Calculated properties

Crystal, Space group, Method, Remark, Result, measured
TeCl4, C2/c, MS2, -, formation energy -0.68 eV per atom, formation enthalpy = -77.4 kcal/mol (298 K)
Pb2(VO)3(SeO3)5, Pnma, "r2SCAN+rVV10, corrected for spin-orbit coupling", -, computed band gap 1.77 eV, Pb2(VO)3(SeO3)5 (orthorhombic): band gap = 3.14 eV
CdCl2-type NiI2, -, BEEF-vdW, -, formation energy -0.14 eV per atom, "formation enthalpy = -96.42 kJ/mol (298.15 K, value selected in a critical review of measurements)"
tetragonal Mn2Sb, P4/nmm, AM05, -, formation energy 0.05 eV per atom, formation enthalpy = -0.113 eV/atom (298 K)
1T-PtS2, P-3m1, BEEF-vdW, -, formation energy -0.32 eV per atom, formation enthalpy = -26.4 kcal/mol (298 K)
IrCaO3, Cmcm, optB88-vdW, -, lattice constant a 3.196 Å; lattice constant b 9.795 Å; lattice constant c 7.319 Å, "a = 3.135, b = 9.877, c = 7.296 Å (100 K, diffraction, on the paper's own axes)"
filled skutterudite Fe4LaSb12, -, HSE06 hybrid DFT, in its own antiferromagnetic order, net magnetic moment 0.00 μB per atom, -
HgTe, F-43m, revPBE, -, volume 38.0 Å³ per atom, volume = 34.01 Å³/atom (diffraction)
famatinite-type Cu3SbSe4, -, r2SCAN+rVV10, -, volume 22.3 Å³ per atom, volume = 22.59 Å³/atom (diffraction)
CoPS3, C2/m, PBE+U, in its own antiferromagnetic order, net magnetic moment 0.00 μB per atom, -
skutterudite CoAs3, Im-3, optB88-vdW, -, bulk modulus 112 GPa, bulk modulus = 101 GPa (skutterudite)
ZnBaF4, Cmc21, BEEF-vdW, -, computed band gap 4.81 eV, -
paraguanajuatite (Bi2Se3), -, "PBE+D3, Reuss's bound, as under hydrostatic pressure", -, bulk modulus 35 GPa, "bulk modulus = 32.9 GPa (powder, equation-of-state fit)"
Mo2Bi2O9, P21/c, HSEsol, -, formation energy -1.71 eV per atom, -
RhTi, P4/mmm, vdW-DF2, -, longitudinal speed of sound 5.16 km/s; transverse speed of sound 2.11 km/s; Debye temperature 282 K, RhTi (phase not stated): Debye temperature = 383 K (calorimetric)
InCsCl3, I4/m, HSE06 hybrid DFT, -, formation energy -1.58 eV per atom, -
Pb2V2O11Se2, P-1, B3LYP, -, computed least direct gap 4.22 eV, -
Gd2O3, Ia-3, HSEsol, -, computed least direct gap 5.13 eV, "Gd2O3 (C2/m): optical gap = 5.1 eV (roughly, at an unstated temperature, by electron energy-loss spectroscopy, on a thinned polycrystal)"
Ta3Ba4LiO12, P63mc, revPBE+D3, "of the electrons alone, at long wavelengths", refractive index 2.16; birefringence 0.0678, -
Sc3CrO6, R-3, PBE+D3, -, volume 11.3 Å³ per atom, -
LaB6, Pm-3m, rev-vdW-DF2, -, isotropic shear modulus 132 GPa; isotropic Young's modulus 318 GPa; isotropic Poisson's ratio 0.202; elastic constant C11 477 GPa; elastic constant C12 27.7 GPa; elastic constant C13 27.7 GPa, "Young's modulus = 479 GPa (CaB6 type), Poisson's ratio = 0.2, C11 = 453 GPa, C12 = 18.2 GPa (single crystal, 300 K, sound velocity)"
MgAgAs-type PdErSb, -, MS2, -, isotropic shear modulus 52.1 GPa; isotropic Young's modulus 134 GPa; isotropic Poisson's ratio 0.285; elastic constant C11 166 GPa; elastic constant C12 72.2 GPa; elastic constant C13 72.2 GPa, "Young's modulus = 123 GPa (half-Heusler, polycrystal, spark plasma sintered, PEM)"
rutile SnO2, -, r2SCAN+D4, -, volume 12.0 Å³ per atom, volume = 11.92 Å³/atom (diffraction)
Pb, Fm-3m, vdW-DF2, -, bulk modulus 32 GPa, bulk modulus = 45.8 GPa
MnCoNiLi3O6, C2, revPBE+D3, -, computed band gap 0.97 eV, -
CdI2-type VCl2, -, vdW-DF2, -, formation energy -1.51 eV per atom, formation enthalpy = -452 kJ/mol (298 K)
vacancy-ordered double perovskite SnRb2Br6, -, r2SCAN+D4, -, lattice constant a 10.674 Å, a = 10.678 Å (powder X-ray diffraction)
Cr23C6, Fm-3m, "PET-OMATPES (a learned potential that was trained on r2SCAN), at its own relaxed structure and not DFT's", -, volume 10.0 Å³ per atom, volume = 10.41 Å³/atom (diffraction)
Cu12Sb4S13, I-43m, r2SCANh, -, net magnetic moment 0.07 μB per atom, -
cubic V2MnO4, -, rVV10, -, lattice constant a 8.512 Å, "a = 8.52 Å (cubic spinel, 298 K)"
InTi2C MAX phase, -, r2SCAN meta-GGA, -, isotropic Young's modulus 253 GPa; elastic constant C11 305 GPa; elastic constant C12 71.0 GPa; elastic constant C13 56.9 GPa; elastic constant C33 264 GPa; elastic constant C44 92.8 GPa, -
Ruddlesden–Popper Sr3Ti2O7, I4/mmm, r2SCAN0, -, formation energy -3.44 eV per atom, -